{"compound": "orthorhombic AgCNO", "space_group": "No. 63", "system": "at 4 gigapascals", "method": "rev-vdW-DF2", "computed minimum direct band gap [eV]": 1.894}
{"compound": "monoclinic FePt5", "space_group": "No. 12", "system": "biaxially strained by +2% in the (100) plane, cell otherwise fixed", "method": "PBEsol", "magnetization M [μB/atom]": 0.77}
{"compound": "tetragonal Ga3La2Ni4Zn", "space_group": "No. 115", "system": "-2.4% uniaxial strain parallel to [110]", "method": "PBEsol", "average volume per atom [A^3/atom]": 16.8}
{"compound": "tetragonal Al2AuLaPt", "space_group": "No. 129", "system": "at the lattice parameters of LaPtAuGa2", "method": "PBEsol", "computed band gap [eV]": 0.00}
{"compound": "trigonal Fr2I3K", "space_group": "No. 164", "system": "ordering with P3m1 symmetry, 33% of pairs unlike", "method": "r2SCAN", "computed band gap [eV]": 4.09}
{"compound": "trigonal Hf2Pd3Si4", "space_group": "No. 164", "system": "at the lattice parameters of Hf2Ni3Si4", "method": "PBEsol", "reflectance at 589 nm [%]": 45.22, "n(589 nm)": 3.424, "optical extinction coefficient at a wavelength of 589 nm": 2.330, "n(193 nm)": 1.633, "optical extinction coefficient at a wavelength of 193 nm": 1.997}
{"compound": "tetragonal Nb6Ta", "space_group": "No. 139", "method": "r2SCAN", "crystallographic density Dx [g cm⁻³]": 9.733, "average nearest-neighbor distance [Å]": 2.857, "lattice constant a [Å]": 3.301, "cell parameter along the c axis [Å]": 23.12, "average nearest-neighbor distance at the 8-coordinate Ta site [Å]": 2.865}
{"compound": "triclinic C18H12ClN3O3", "space_group": "No. 2", "system": "at 8 gigapascals", "method": "HSE06+D3(BJ)", "average volume per atom [A^3/atom]": 7.7, "lab value": "C18H12ClN3O3 (P-1) at ambient pressure: volume 10.51 Å³/atom (293 K, diffraction)"}
{"compound": "tetragonal SSn2Te", "space_group": "No. 123", "method": "r2SCAN+rVV10", "total energy with respect to the Amm2 structure [meV per atom]": 43.48}
{"compound": "cubic LiO", "space_group": "No. 225", "method": "r2SCAN", "crystallographic density Dx [g cm⁻³]": 2.396, "average nearest-neighbor distance [Å]": 1.996, "lattice constant a [Å]": 3.991, "shortest interatomic distance involving Li [Å]": 1.996, "lab value": "LiO (hexagonal, P63/mmc): density 2.363 g/cm³"}
{"compound": "tetragonal CoRh4", "space_group": "No. 87", "method": "HSE06", "elastic stiffness constant C13 [GPa]": 161.0, "elastic stiffness constant C33 [GPa]": 311.9, "elastic stiffness constant C44 [GPa]": 145.8, "largest local spin magnetic moment μ_spin [Bohr magnetons]": 2.539, "νH": 0.276, "vL (polycrystal) [km/s]": 5.671}
{"compound": "monoclinic Al2S2Se3", "space_group": "No. 8", "method": "HSE06", "θD from the mean sound velocity [K]": 271.3}
{"compound": "triclinic C6H16O4P2", "space_group": "No. 2", "system": "at 2 gigapascals", "method": "optPBE-vdW", "computed minimum direct band gap [eV]": 4.325}
{"compound": "orthorhombic Cu2Ti", "space_group": "No. 63", "system": "+1.5% uniaxial strain parallel to [001]", "method": "vdW-DF3-opt1", "electronic DOS in a window of about ±0.2 eV centered on the Fermi energy [states/eV per atom]": 0.583}
{"compound": "monoclinic C4F12O5Sb2", "space_group": "No. 15", "system": "at 3 gigapascals", "method": "r2SCAN+D4", "average volume per atom [A^3/atom]": 11.9, "lab value": "C4F12O5Sb2 (C2/c) at ambient pressure: volume 14.76 Å³/atom (diffraction)"}
{"compound": "cubic AlFeRu2", "space_group": "No. 225", "system": "ferromagnetic alignment", "method": "r2SCAN", "magnetization M [μB/atom]": 0.81}
{"compound": "Hf4Co", "space_group": "Ibam", "method": "r2SCAN", "electronic DOS in a window of about ±0.2 eV centered on the Fermi energy [states/eV per atom]": 0.936}
{"compound": "hexagonal Ag3La2Ni3Sr", "space_group": "No. 189", "method": "WC", "electronic DOS in a window of about ±0.2 eV centered on the Fermi energy [states/eV per atom]": 0.533}
{"compound": "rhombohedral Co3RuW2", "space_group": "No. 166", "method": "TM", "electronic DOS in a window of about ±0.2 eV centered on the Fermi energy [states/eV per atom]": 1.062, "spin polarisation in the vicinity of the Fermi level [%]": -20.08, "largest local spin magnetic moment μ_spin [Bohr magnetons]": 1.238}
{"compound": "tetragonal Al4GaIr5", "space_group": "No. 123", "method": "rSCAN", "computed band gap [eV]": 0.00}
{"compound": "trigonal Al2FeOV4", "space_group": "No. 164", "method": "PBEsol", "crystallographic density Dx [g cm⁻³]": 5.737, "average nearest-neighbor distance [Å]": 2.357, "lattice constant a [Å]": 2.691, "cell parameter along the c axis [Å]": 15.21, "average nearest-neighbor distance at the 3-coordinate V site [Å]": 2.257}
{"compound": "cubic CS2", "space_group": "No. 205", "method": "HSE06+D3", "computed minimum direct band gap [eV]": 4.497, "hole eff. mass (directional harmonic avg.) [mₑ]": 2.256, "modulus of rigidity (Hill average) [GPa]": 1.61, "Young's modulus E in the Hill approximation [GPa]": 4.14, "elastic stiffness constant C11 [GPa]": 4.76, "elastic stiffness constant C12 [GPa]": 2.51}
{"compound": "cubic KNbO3", "space_group": "No. 221", "method": "r2SCAN", "average volume per atom [A^3/atom]": 12.8, "lab value": "KNbO3 (P4mm): volume 12.98 Å³/atom (diffraction)"}
{"compound": "cubic Co7Sn", "space_group": "No. 225", "method": "LDA", "spin polarisation in the vicinity of the Fermi level [%]": -67.64, "largest local spin magnetic moment μ_spin [Bohr magnetons]": 1.698}
{"compound": "tetragonal Nb2Si2Ti", "space_group": "No. 127", "system": "under biaxial strain of -1.5% in the (001) plane", "method": "PBEsol", "computed band gap [eV]": 0.00}
{"compound": "orthorhombic InN3W", "space_group": "No. 26", "method": "RS-DDH", "computed minimum direct band gap [eV]": 1.664, "median optical transition energy [eV]": 4.412}
{"compound": "hexagonal GaHf2N", "space_group": "No. 194", "method": "rVV10", "remark": "doubtful: it includes the strain energy of another functional's geometry", "formation energy per atom [eV per atom]": -1.11}
{"compound": "cubic AgHfZn2", "space_group": "No. 225", "method": "MACE-MPA-0 (machine-learned potential)", "average volume per atom [A^3/atom]": 16.8}
{"compound": "rhombohedral As3Ga4In3Sb4", "space_group": "No. 160", "system": "under biaxial strain of +1.2% in the (0001) plane", "method": "PBEsol", "computed band gap [eV]": 0.00}
{"compound": "SrZnO2", "space_group": "R-3m", "method": "MACE-MPA-0 (machine-learned potential)", "average volume per atom [A^3/atom]": 19.4, "lab value": "SrZnO2 (Pnma): volume 13.90 Å³/atom (diffraction)"}
{"compound": "tetragonal Ge2IrRhSr", "space_group": "No. 119", "system": "biaxially strained by +1.5% in the (110) plane, cell otherwise fixed", "method": "LAK", "electronic DOS in a window of about ±0.2 eV centered on the Fermi energy [states/eV per atom]": 0.255, "strain-induced change in total energy [meV per atom]": 5.364, "direction-averaged in-plane stress σip (positive for tension) [GPa]": 2.900}
{"compound": "orthorhombic MoNiSi7W3", "space_group": "No. 25", "method": "PBEsol+DMFT", "largest persistent d-electron local moment in the paramagnet [Bohr magnetons]": 0.095, "largest unscreened (instantaneous) d-shell local moment [Bohr magnetons]": 1.740, "quasiparticle mass renormalization": 1.030}